Bi2Te3 (R-3m): calculated and measured properties

### Electronic dielectric constant
| source | value | notes |
|---|---|---|
| PBE | 24.17 | calculated |
| measured | 85 | in the basal plane |
| measured | 50 | along c |

### Static dielectric constant
| source | value | notes |
|---|---|---|
| PBE | 70 | calculated |
| measured | 360 | in the basal plane, 298 K, from oscillator fit, free-carrier term separated, infrared reflectance |

### Direct gap
| source | value | notes |
|---|---|---|
| PBE+D3 | 0.24 eV | calculated |
| rSCAN | 0.44 eV | calculated |
| mBJ | 0.53 eV | calculated |
| PBE0 | 1.06 eV | calculated |
| optB88-vdW | 0.24 eV | calculated |
| GW (G₀W₀@PBE) | 0.47 eV | calculated |
| rev-vdW-DF2 | 0.26 eV | calculated |
| GLLB-SC | 0.61 eV | calculated |
| HSE06 | 0.56 eV | calculated |
| GW (G₀W₀@PBEsol) | 0.46 eV | calculated |
| r2SCAN | 0.46 eV | calculated |
| LDA | 0.18 eV | calculated |
| AM05 | 0.23 eV | calculated |
| PBE | 0.26 eV | calculated |
| measured | 0.18 eV | smallest direct gap |

### Volume
| source | value | notes |
|---|---|---|
| r2SCAN+rVV10 | 35.11 Å³/atom | calculated |
| LDA | 33.15 Å³/atom | calculated |
| MS-B86bl | 32.76 Å³/atom | calculated |
| CHGNet 0.3.0+D3(BJ) (machine-learned potential) | 33.51 Å³/atom | calculated |
| GFN1-xTB (tight binding) | 30.23 Å³/atom | calculated |
| PET-OMAD-S+D3(BJ) (machine-learned potential) | 31.55 Å³/atom | calculated |
| PBEsol+D3(BJ) | 32.42 Å³/atom | calculated |
| optB88-vdW | 35.57 Å³/atom | calculated |
| PBEsol | 32.3 Å³/atom | calculated |
| r2SCAN | 33.62 Å³/atom | calculated |
| PBE | 36.91 Å³/atom | calculated |
| PBE+rVV10L | 34.78 Å³/atom | calculated |
| revPBE+D3(BJ) | 32.65 Å³/atom | calculated |
| r2SCAN+D3(BJ) | 35.07 Å³/atom | calculated |
| measured | 33.95 Å³/atom | diffraction |